tetragonal Ba$_2$O$_6$RuTa (#123)
functional: PET-OMat-S (machine-learned potential)
remark: without LO-TO splitting
highest zone-center phonon: 688 cm-1

TaW6 (Fmmm)
functional: PET-OMAD-S (machine-learned potential)
remark: without LO-TO splitting
highest zone-center phonon: 203 cm-1

hexagonal molybdenum monophosphide (MoP) (#194), biaxially strained by +1% in the (0001) plane
functional: DFT-LDA
remark: without LO-TO splitting
highest zone-center phonon: 464 cm-1
experiment: unstrained MoP (P-6m2): highest zone-centre phonon 409 cm⁻¹ (single crystal, Raman at room temperature)

hexagonal niobium diboride (NbB$_2$) (#191), lattice fixed to that of ZrB$_2$
functional: PET-OMAD-S (machine-learned potential)
remark: without LO-TO splitting
highest zone-center phonon: 687 cm-1

wurtzite GaN (P63mc), on the lattice of AlN
functional: DFT-LDA
remark: without LO-TO splitting
highest zone-center phonon: 774 cm-1
experiment: unstrained GaN (P63mc): highest zone-centre phonon 692 cm⁻¹ (300 K, inelastic x-ray scattering)

Pb2HfNbO6 (P4/mmm)
functional: MACE-MPA-0 (machine-learned potential)
remark: without LO-TO splitting
highest zone-center phonon: 647 cm-1

GaScN2 (P4/mmm)
functional: DFT-LDA
remark: without LO-TO splitting
highest zone-center phonon: 568 cm-1

monoclinic Ga$_3$GdO$_6$ (#8)
functional: MACE-MPA-0 (machine-learned potential)
remark: without LO-TO splitting
highest zone-center phonon: 678 cm-1

NiCu2Zn (P4/mmm)
functional: DFT (PBE)
remark: without LO-TO splitting
highest zone-center phonon: 244 cm-1

orthorhombic AsSbSeTe$_2$ (#44)
functional: PET-OMat-S (machine-learned potential)
remark: without LO-TO splitting
highest zone-center phonon: 174 cm-1

trigonal AlCuV$_2$ (#156)
functional: SevenNet-0 (machine-learned potential)
remark: without LO-TO splitting
highest zone-center phonon: 301 cm-1

MgH2 (P42/mnm), at 16 GPa
functional: DFT (PBEsol)
remark: without LO-TO splitting
highest zone-center phonon: 1797 cm-1

indium monophosphide (InP), +1% biaxial strain parallel to (001), zero out-of-plane strain
functional: PET-OMAD-S+D3(BJ) (machine-learned potential)
remark: without LO-TO splitting
highest zone-center phonon: 299 cm-1
experiment: unstrained InP (zinc blende (B3), F-43m): highest zone-centre phonon 306.9 cm⁻¹ (confocal micro-Raman)

cubic NiSbSc (#216), lattice fixed to that of ScPtSb
functional: DFT (PBEsol)
remark: without LO-TO splitting
highest zone-center phonon: 190 cm-1

orthorhombic Ag$_5$CuSn$_2$ (#25)
functional: PET-OMAD-S (machine-learned potential)
remark: without LO-TO splitting
highest zone-center phonon: 169 cm-1

In4Se3S (Pm-3m)
functional: DFT (r2SCAN)
remark: without LO-TO splitting
highest zone-center phonon: 152 cm-1

hexagonal hafnium(III) nitride (HfN) (#194), uniaxial [0001] strain of +3.6%
functional: MACE-MPA-0 (machine-learned potential)
remark: without LO-TO splitting
highest zone-center phonon: 519 cm-1

Sc2AlN3 (I4/mmm), +3% uniaxial strain along [110]
functional: DFT (PBE)
remark: without LO-TO splitting
highest zone-center phonon: 707 cm-1

tetragonal AlLa$_2$O$_6$Sc (#123)
functional: DFT (PBE)
remark: without LO-TO splitting
highest zone-center phonon: 721 cm-1

Bi2Te2S (R-3m), +3.6% biaxial strain in the (0001) plane
functional: PBEsol+D3(BJ)
remark: without LO-TO splitting
highest zone-center phonon: 187 cm-1

tetragonal ordered Si$_{0.5}$Ge$_{0.25}$Sn$_{0.25}$ (#115)
functional: DFT-LDA
remark: without LO-TO splitting
highest zone-center phonon: 381 cm-1

orthorhombic ordered AlP$_{0.25}$As$_{0.5}$Sb$_{0.25}$ (#25), under uniaxial strain of +2.4% in the [100] direction, other dimensions fixed
functional: DFT (PBEsol)
remark: without LO-TO splitting
highest zone-center phonon: 404 cm-1

antifluorite dilithium oxide, biaxially strained by +2.4% in the (001) plane
functional: r2SCAN+D3(BJ)
remark: doubtful; without LO-TO splitting
highest zone-center phonon: 565 cm-1
experiment: unstrained Li2O (antifluorite, Fm-3m): highest zone-centre phonon 520 cm⁻¹ (powder, Raman spectroscopy)

1T-HfSe2 (P-3m1), +1% biaxial strain in the (0001) plane
functional: DFT-LDA
remark: without LO-TO splitting
highest zone-center phonon: 215 cm-1